{"compound": "CdO (cadmium monoxide)", "space_group": "No. 176", "observed": "CdO (rocksalt, Fm-3m): highest zone-centre phonon = 262 cm⁻¹ (infrared measurements)", "method": "r²SCAN", "remark": "without LO-TO splitting", "ω_max(Γ) [cm⁻¹]": 549}
{"compound": "Ti2PdAgAl2", "space_group": "No. 187", "method": "GGA-PBEsol", "remark": "without LO-TO splitting", "ω_max(Γ) [cm⁻¹]": 315}
{"compound": "AuCNS", "space_group": "No. 160", "method": "GGA-PBEsol", "remark": "without LO-TO splitting", "ω_max(Γ) [cm⁻¹]": 2150}
{"compound": "Sc2GaAl2N5", "space_group": "R-3m", "method": "PET-MAD-S 1.6 (machine-learned potential)", "remark": "without LO-TO splitting", "ω_max(Γ) [cm⁻¹]": 749}
{"compound": "Ga5P4Sb", "space_group": "No. 44", "system": "biaxial ε_∥ = +0.5%, (100) plane", "method": "HSE06", "remark": "without LO-TO splitting", "ω_max(Γ) [cm⁻¹]": 380}
{"compound": "Mg5SSe4", "space_group": "I4/mmm", "method": "MACE-MPA-0 (machine-learned potential)", "remark": "without LO-TO splitting", "ω_max(Γ) [cm⁻¹]": 345}
{"compound": "Y4NS3", "space_group": "No. 65", "method": "HSE06", "remark": "without LO-TO splitting", "ω_max(Γ) [cm⁻¹]": 351}
{"compound": "Cd4ZnSeTe4", "space_group": "No. 119", "method": "Stillinger-Weber (force field)", "remark": "without LO-TO splitting", "ω_max(Γ) [cm⁻¹]": 260}